At the SevenNet-0 (machine-learned potential) level, Pt6InSi [P4/mmm] (remark: without LO-TO splitting) shows a highest phonon wavenumber at q = 0 (without LO–TO splitting) of 165 cm^-1.
At the rev-vdW-DF2 level, ScAgCr$_{2}$O$_{8}$ [I$\bar{4}$m2] (external pressure of 7.5 GPa) shows a volume per atom of 11.8 Å³/atom.
According to r2SCAN meta-GGA, RbYS2 [P63/mmc] (+0.75% biaxial strain in the (10-10) plane) has a calculated E$_{gap}$ of 2.76 eV. When RbYS2 (R-3m) is measured, the band gap is 4.04 eV (doped, band edge in photoluminescence excitation).
At the SCAN level, bismuth oxyselenide [I4/mmm] (sheared by +1.2% between the [100] and [001] axes) shows a strain-induced change in total energy of 0.074 meV atom⁻¹ and a tangential stress of 0.124 GPa.